DFT results

tetragonal ordered Sn0.25Si0.25Ge0.5 [#115]
functional: MACE-MPA-0 (machine-learned potential)
E_form: 0.1 eV/atom

trigonal SnPBr [#156], on the lattice of SnAsBr
functional: rVV10
remark: without LO-TO splitting
highest optical phonon frequency at Γ: 269 cm⁻¹

monoclinic Nb2V2CN3 [#8]
functional: r2SCAN+D3(BJ)
density of electronic states g(E) within roughly 0.2 eV on either side of the Fermi level: 0.431 states/eV per atom

Ru [Fm-3m]
functional: DFT-PBE
calculated density: 12.16 g/cm^3
average nearest-neighbor distance: 2.693 Å
a: 3.808 Å
avg. NN distance at the Ru site (12 neighbors): 2.693 Å
lab value: Ru (hcp, P63/mmc): density = 12.4 g/cm³ (293 K)

In2Sb2SeTe5 [R3m]
functional: optB88-vdW
remark: doubtful: it includes the strain energy of another functional's geometry
E_form: -0.2 eV/atom

tetragonal Na5AuO2S [#123], -0.8% biaxial strain in the (001) plane
functional: DFT-PBE
average electron effective mass: 0.47 m_0

rhombohedral ordered Sc0.5Ga0.5N [#166]
functional: MACE-MPA-0 (machine-learned potential)
atomic volume: 11 Å3/atom

rhombohedral scandium bismuth titanium oxide (ScBi2TiO6) [#146], -4.5% biaxial strain in the (0001) plane
functional: r2SCAN+rVV10
density of electronic states g(E) within roughly 0.2 eV on either side of the Fermi level: 0.551 states/eV per atom

SnZnSe2 [I4/mcm]
functional: DFT-PBEsol
atomic volume: 21 Å3/atom

tetragonal magnesium copper cobalt oxide (Mg14CuCoO16) [#123], -3% biaxial strain in the (001) plane
functional: DFT-PBEsol
elastic strain energy: 19.54 meV per atom
⟨σ_∥⟩ (tension positive): -11.69 GPa

YFe3 [R-3m], -0.75% uniaxial strain along [0001]
functional: DFT-PBEsol
net spin moment: 1.2 Bohr magnetons per atom
lab value: unstrained YFe3 (R-3m): saturation moment per atom = 1.31 μB

orthorhombic manganese cobalt nitride (Mn2Co2N) [#65]
functional: PET-OMat-S (machine-learned potential)
atomic volume: 10 Å3/atom

NaBiF4 [R-3m]
functional: HSE06@PBE
computed bandgap: 6.0 eV

orthorhombic ordered Ge0.5Si0.5O2 [#65]
functional: DFT-HSE06
computed direct gap E_g,dir: 4.701 eV

tetragonal potassium copper niobium nitride (KCuNbN2) [#115], +0.8% biaxial strain in the (100) plane
functional: revTPSS
density of electronic states g(E) within roughly 0.2 eV on either side of the Fermi level: 0.527 states/eV per atom

tetragonal CaNbO2S [#123], on the lattice of SrNbO2S
functional: LAK
density of electronic states g(E) within roughly 0.2 eV on either side of the Fermi level: 0.311 states/eV per atom

rhombohedral Co-Cu-Sn compound Co3Cu3Sn2 [#166]
functional: DFT-PBE
a: 4.296 Å
c-axis length: 20.71 Å
calculated density: 9.103 g/cm^3
average nearest-neighbor distance: 2.535 Å

orthorhombic scandium zirconium oxide (Sc2ZrO5) [#36]
functional: MACE-MPA-0 (machine-learned potential)
E_form: -3.6 eV/atom

trigonal InBN2 [#156]
functional: DFT-PBEsol
average electron effective mass: 0.16 m_0

RuGe [P63/mmc], started as wurtzite
functional: DFT-PBE
atomic volume: 19 Å3/atom

tetragonal Cs2Sn2BrCl5 [#139]
functional: DFT-r2SCAN
atomic volume: 35 Å3/atom

orthorhombic HfGe3O8 [#71]
functional: DFT-HSE06
computed bandgap: 3.1 eV

tetragonal NaYAsBr [#123], -2% biaxial strain in the (001) plane
functional: CHGNet 0.3.0 (machine-learned potential)
elastic strain energy: 7.468 meV per atom
⟨σ_∥⟩ (tension positive): -2.450 GPa

hexagonal Be-Ga compound BeGa [#187], at 8 GPa
functional: r2SCAN+D3(BJ)
atomic volume: 12 Å3/atom